Computed values

Crystal	Symmetry	Case	expt.	Method	net magnetization [μB per atom]
PbVO3	P4mm	spins alternating (001) planes	-	optB86b-vdW	0.0
C2 Ga1 In1 Mn6	P4/mmm	+1.5% (001) biaxial strain	-	TPSS	1.3
Cu1 Mn1 Sb1	I-4m2	(100) biaxial strain, ε_∥ = +2%, ε_⊥ = 0	-	rev-vdW-DF2	0.0
Mn	Im-3m	-	-	r²SCAN	1.1
Sc2MnSe4	Fd-3m	-1.5% uniaxial strain along [001]	unstrained Sc2MnSe4 (Fd-3m): saturation moment per atom = 0.6786 μB (single crystal, in a saturating field, 0.5 K, pulsed-field magnetization to 23 T)	r²SCAN	0.7
Ga2 Mn1 Ti1	Cmmm	-	-	LDA	0.5
cubic SrRuO3	-	P = 5 GPa	SrRuO3 (Pnma) at ambient pressure: saturation moment per atom = 0.32 μB	PBE	0.3
spherocobaltite (CoCO3)	-	ε_[0001] = +3%, uniaxial	-	r²SCAN	0.0
Ni	-	-	saturation moment per atom = 0.6 μB (bulk)	PW91	0.6
Ag2 Ge1 Mn1 Se4	I-42m	with the lattice vectors of Ag2MnGeTe4	-	PBE	0.6
LuMn6Ge6	P6/mmm	-	-	PBE	0.0
Mo1 Re1 Se4	P-6m2	-	-	vdW-DF-C09	0.0